Simulation summary

When MgGa4Al7Nb3O24 (Cm) is calculated with HSE, the calculated electronic band gap is 2.12 eV.
When Sr2Mg4InGa3N8 (P2/m) is calculated with r²SCAN, the calculated density is 4.91 g/cm^3, the ΔE vs. competing phases is 16 meV atom⁻¹ and the cohesive energy is 4.07 eV atom⁻¹.
We ran r²SCAN+U on La3YCr4O16 (P-4) and found that its shear modulus of elasticity is 48 GPa and its Young's modulus is 130 GPa.
When MgAl6SiSb8 (P-42m) is calculated with a learned potential, quasi-harmonic to first order, on a structure that the potential relaxed and DFT didn't, the average linear thermal expansion coefficient at 300 K (machine-learning potential) is 4.2 ppm/°C, the MLIP-predicted mean CLTE, 300 K to 1000 K is 4.8 ppm/°C, the mean Grüneisen constant at 300 K using a machine-learned force field is 0.54, the MLIP-predicted isochoric thermal pressure coefficient at 300 K is 0.70 MPa/K, the axial thermal expansivity along a at T = 300 K using a machine-learned force field is 4.2 ppm/°C and the α_b (300 K, MLIP) is 4.2 ppm/°C.
We ran r²SCAN on RbNa3Ta2W2O12 (R-3m) and found that its enthalpy of formation is -2.56 eV atom⁻¹.
When NpWO6 (Pc) is calculated with r²SCAN+U, with HSE06's ε∞, the highest phonon frequency at Γ with the non-analytical term correction is 1020 1/cm and the maximum refractive index n over all polarization directions is 2.32.
When CdP2 (P43212) is measured, the thermal conductivity is 15 W/(m K) (single crystal, 300 K). We ran Boltzmann equation in r²SCAN+rVV10 on cadmium diphosphide (Cmc2_1) (temperature: 300) and found that its direction-averaged lattice thermal conductivity κ_L at 300 K from dispersion-corrected r2SCAN is 4.7 W/(m·K), its worst-direction phonon thermal conductivity k_ph at 300 K (Boltzmann transport, r2SCAN) is 4.67 W/(m·K), its lattice thermal conductivity anisotropy ratio κ_max/κ_min at 300 K (BTE, r2SCAN) is 1.03, its mean relative spectral width of the phonon modes at 300 K from Boltzmann transport theory at the r²SCAN level is 1.40 % and its off-diagonal share of the lattice thermal conductivity at 300 K from r2SCAN Boltzmann transport is 1.00 %.
We ran revTPSS on Y4InAlSi4 (P4/m) and found that its calculated density is 4.94 g/cm^3 and its N(E_F) is 0.31 per eV per atom.
In experiments on GeSe0.5S0.5 (alloy, Pnma), the band gap is 1.28 eV (optical absorption). We ran HSE on ordered GeSe0.5S0.5 (Pmc2_1) and found that its calculated electronic band gap is 1.55 eV.
When K2MgSiTe4 (I-42m) is calculated with r²SCAN+rVV10, the shear modulus of elasticity is 13 GPa and the Young's modulus is 33 GPa.
We ran r²SCAN+U on Y2Cu2O5 (Pnma) (remark: without scattering by spins) and found that its κ_L along a at 300 K (BTE, r2SCAN+U) is 6.42 W/(m·K), its lattice contribution to the thermal conductivity along b at 300 K (Peierls–Boltzmann equation, r2SCAN with a Hubbard U correction) is 6.54 W/(m·K), its c-axis lattice thermal conductivity at 300 K from the Boltzmann transport equation with r2SCAN+U is 6.59 W/(m·K), its largest principal value of the r2SCAN+U BTE lattice thermal conductivity tensor at 300 K is 6.59 W/(m·K) and its directionally averaged isotopically pure lattice thermal conductivity κ_lat at 300 K from the Boltzmann transport equation with r²SCAN+U is 6.55 W/(m·K).
We ran r²SCAN+rVV10 on Au2SbAsTe2 (P21) and found that its a-axis lattice thermal conductivity at 300 K (r2SCAN, phonon BTE) is 3.32 W/(m·K), its lattice contribution to the thermal conductivity along b at 300 K (Boltzmann transport, r2SCAN meta-GGA) is 4.51 W/(m·K), its lattice contribution to the c-axis thermal conductivity at 300 K from Boltzmann transport theory at the r2SCAN level is 0.51 W/(m·K), its r2SCAN BTE mean free path Λ_50 at 50% thermal conductivity accumulation at 300 K is 39.5 nm, its Tr(κ_L)/3 of the isotopically pure material at 300 K (BTE, r2SCAN functional) is 2.80 W/(m·K) and its r2SCAN BTE 4ph share of heat-carrying phonon scattering at T = 300 K is 13.0 %.
We ran r²SCAN+U on PbBiMnO4 (P2_1/c) and found that its calculated density is 7.86 g/cm^3.
We ran r²SCAN on ScHf2TaC4 (R-3m) and found that its bulk modulus B is 238 GPa.
Experimentally, ZnWO4 (P2/c) has a refractive index of 2.19 (single crystal, at 633 nm). We ran r²SCANh, of the electrons alone, at long wavelengths on zinc tungstate (P2/c) and found that its birefringence magnitude is 0.148 and its refractive index (RI) is 2.145.
We ran r²SCAN on ThAl3C3 (P6_3/mmc) and found that its shear modulus of elasticity is 132 GPa and its Young's modulus is 314 GPa.
We ran r²SCAN+rVV10 on SiSF8 (R3) and found that its calculated electronic band gap is 5.51 eV.
We ran r²SCAN on cubic magnesium peroxide (temperature: 300) and found that its lattice contribution to the c-axis thermal conductivity at 300 K from Boltzmann transport theory at the r2SCAN level is 39.49 W/(m·K) and its increase in κ_L from natural abundance to isotopically pure at 300 K in r2SCAN is 6.5 %.
We ran r²SCAN on CsAsOF2 (P212121) and found that its magnetic moment per atom is 0.00 μB per atom.
We ran r²SCAN on YScSe2 (R3m) and found that its magnetic moment per atom is 0.00 μB per atom.
We ran r²SCAN on the (0001) face of Ba2La2TiNb2O12 (R-3) and found that its surface energy is 0.60 J m-2.
We ran r²SCAN+D4 on the (11-20) surface of TaW6 (R-3m) and found that its surface energy is 3.73 J m-2.
We ran Meep, on r²SCAN with the gap of HSE06 on LiBaSb (P63/mmc) (gap: HSE06, wavelength: 450, period: 123, width: 37, height: 185) and found that its wire-grid PER at 450 nm is 31.4 dB and its wire-grid polarizer transmittance at 450 nm is 64 %.
We ran r²SCAN on Ba2C12HF (P-6m2) (spin-orbit: if heavy) and found that its r2SCAN resistivity of a square wire of width 8 nm at 300 K, including any spin-orbit correction is 13.7 μΩ cm.
We ran r²SCAN on BiAl2Te4 (P4/nnc) and found that its shear modulus of elasticity is 15 GPa and its Young's modulus is 36 GPa.
When TaMo3 (Imma) is calculated with r²SCAN, the enthalpy of formation is -0.14 eV atom⁻¹.
When Zn8Bi3Sb13 (P1) is calculated with r²SCAN+rVV10, the average volume per atom is 31.4 Å^3/atom.
When MgMnB24C4 (Imm2) is calculated with r²SCAN, the enthalpy of formation is -0.15 eV atom⁻¹.
When NbRu4Ga3 (Im-3m) is calculated with r²SCAN, the bulk modulus B is 237 GPa.
We ran r²SCAN+rVV10 on the (01-13) face of Ca3Bi2Sc3Se4 (P-3m1) and found that its work function φ is 2.92 eV.
When Hf2ZrC3 (P-3m1) is calculated with phonons alone in r²SCAN, at 300 K, the electron MFP at 300 K from r²SCAN is 22.5 nm.
We ran a learned potential, on a structure that the potential relaxed and DFT didn't on IrAl4 (F222) and found that its mean atomic volume of the structure optimised with a machine-learned potential and not with DFT is 16.50 Å^3/atom, its ΔE_f with both energy and relaxation from an ML potential instead of DFT is -0.309 eV atom⁻¹ and its ΔE_MLIP vs. competing phases (MLIP-relaxed, not DFT-relaxed) is 282 meV atom⁻¹.